PET-MAD-S 1.6 (machine-learned potential) gives In2S2Se (Cc) (remark: without LO-TO splitting) a highest-frequency Γ mode without LO–TO splitting of 331 cm-1.

MACE-MPA-0 (machine-learned potential) predicts that HgBe₃O₄ (Amm2) (remark: without LO-TO splitting) has a highest-frequency Γ mode without LO–TO splitting of 928 cm-1.

In the lab, Si (P63/mmc) shows a highest zone-centre phonon of 516 cm⁻¹ (4-layer polytype, powder, Raman at room temperature). PW91 gives hexagonal diamond Si (P63/mmc) (remark: without LO-TO splitting) a highest-frequency Γ mode without LO–TO splitting of 497 cm-1.

MACE-MPA-0 (machine-learned potential) predicts that InTaB₄ (Pmmm) (remark: without LO-TO splitting) has a highest-frequency Γ mode without LO–TO splitting of 780 cm-1.

SevenNet-l3i5 (machine-learned potential) gives NiPt₂Fe (P-6m2) (remark: without LO-TO splitting) a highest-frequency Γ mode without LO–TO splitting of 227 cm-1.

PBEsol predicts that ordered Mg₀.₅Zn₀.₅O (P-4m2) (remark: without LO-TO splitting) has a highest-frequency Γ mode without LO–TO splitting of 537 cm-1.

MACE-MPA-0+D3(BJ) (machine-learned potential) predicts that Si₂CO₆ (C222) (remark: without LO-TO splitting) has a highest-frequency Γ mode without LO–TO splitting of 1221 cm-1.

rev-vdW-DF2 gives B₂NAs (P-6m2) (cell parameters taken from B₂NP) (remark: without LO-TO splitting) a highest-frequency Γ mode without LO–TO splitting of 1371 cm-1.

PET-OMat-S (machine-learned potential) gives AlInSc₂N₄ (Cm) (remark: without LO-TO splitting) a highest-frequency Γ mode without LO–TO splitting of 626 cm-1.

In the lab, unstrained GaN (F-43m) shows a highest zone-centre phonon of 552 cm⁻¹. PBE predicts that zincblende GaN (F-43m) (+1.5% [111] uniaxial strain) (remark: without LO-TO splitting) has a highest-frequency Γ mode without LO–TO splitting of 510 cm-1.

PBE gives a 2D slab of Sc₂Te₃ (+2% uniaxial strain along the shortest lattice vector, other dimensions fixed) (remark: without LO-TO splitting) a highest-frequency Γ mode without LO–TO splitting of 238 cm-1.

As measured, unstrained NbKO3 (R3m) has a highest zone-centre phonon of 600 cm⁻¹ (A1(TO) frequency). r²SCAN predicts that rhombohedral perovskite NbKO₃ ((0001) in-plane biaxial strain of +1.6%) (remark: without LO-TO splitting) has a highest-frequency Γ mode without LO–TO splitting of 586 cm-1.